Calculations on an ultrathin sheet of Ge2Sc2Se5 (P-3m1) (2-layer) with LDA yield a calculated energy gap of 0.79 eV.
Calculations on Ge2Si (C2/m) with r2SCAN yield a calculated energy gap of 0.72 eV.
With PBEsol, we obtain for the (110) surface of Li2AgGe (Fm-3m) (8.7 Å film) a calculated energy gap of 0.00 eV.
With HSE06, we obtain for Na2PdF4 (P21/c) a calculated energy gap of 3.39 eV.
Calculations on the (11-20) surface of NaBeAs (P63/mmc) (9.6 Å film) with PBE yield a calculated energy gap of 1.48 eV.
Calculations on Mg6ZnCdS8 (P-1) with HSE06@PBE yield a calculated energy gap of 2.66 eV.
Calculations on La2CeIr9 (R3m) with PBEsol yield a calculated energy gap of 0.00 eV.
Calculations on the Cu3Al4 (100) surface (C2/m) (4.4-Å-thick slab) with PBE+D3 yield a calculated energy gap of 0.00 eV.
With HSE06, we obtain for the Ag4GeCS6 (010) surface (Cm) (17.7-Å-thick slab) a calculated energy gap of 1.62 eV.
Calculations on the O'3-sodium nickelate (100) surface (10.1-Å-thick slab) with HSE06 yield a calculated energy gap of 1.85 eV.
Calculations on NaLiN2O6 (R-3) with HSE06 yield a calculated energy gap of 5.01 eV.
In experiments on ZnP2 (P43212), the band gap is 2.22 eV (roughly, an indirect gap, at 4.2 K, by optical absorption, on a single crystal). With HSE06@PBE, we obtain for the (001) surface of ZnP2 (P41212) (9.2 Å film) a calculated energy gap of 2.13 eV.